Calculated properties

Ca2 Mg1 O6 Te1 (space group C2/m) by r2SCAN => bulk over shear modulus 1.90, longitudinal sound speed 7.13 km/s, transverse sound speed 3.97 km/s, mean sound speed 4.42 km/s, Debye temperature 580 K, minimum lattice thermal conductivity 1.6 W/(m K)
Bi2Se3 (bismuth triselenide) (space group R-3c) by r²SCAN+rVV10 shifted to the HSE06 gap => refractive index at 589 nm (across c) 5.78, refractive index at 589 nm (along c) 5.29
Ag2 Eu1 Zn3 (space group P6/mmm) by r2SCAN => magnetisation 0.74 T, spin polarisation at Fermi level 34 %
Np2 O9 Pb1 Rb3 (space group P-3m1) by r2SCAN => hole mass (in the ab plane) 13 m_e
Cr1 F6 Li2 Na1 (space group R3) by r²SCAN+U => site moments (Cr) 2.41 μB
Hf3Zr (space group Imm2) by r2SCAN => mean Bader charge (Hf) -0.16 e, mean Bader charge (Zr) 0.47 e
Ag1 Th2 (space group I4/mcm) by r2SCAN => volume 28 Å³/atom; vs lab value: volume 28.06 Å³/atom (diffraction)
half-Heusler LiMgP (space group F-43m) by r2SCAN => volume 18 Å³/atom
Ag1 As2 O8 Ta1 (space group P-3m1) by r2SCAN => formation energy -1.6 eV/atom
P4 Sn1 (space group P21/c) by r2SCAN (remark: metallic, and in good metals electrons carry most of the heat) => bulk over shear modulus 2.05, longitudinal sound speed 4.13 km/s, transverse sound speed 2.24 km/s, mean sound speed 2.50 km/s, Debye temperature 265 K, minimum lattice thermal conductivity 0.60 W/(m K)
Ca3 Ga4 Ru4 (space group I-43m) by r2SCAN => field gradient Vzz (Ca) -4.84 ×10²¹ V/m², field gradient's asymmetry (Ca) 0.00, quadrupole coupling size (Ca) 4.78 MHz, highest NQR line (Ca) 1.02 MHz, field gradient Vzz (Ru) -6.77 ×10²¹ V/m², field gradient's asymmetry (Ru) 0.00
N2 Zr3 (space group P-3m1) by r2SCAN => mean interband ε2 from 800 to 2500 nm 36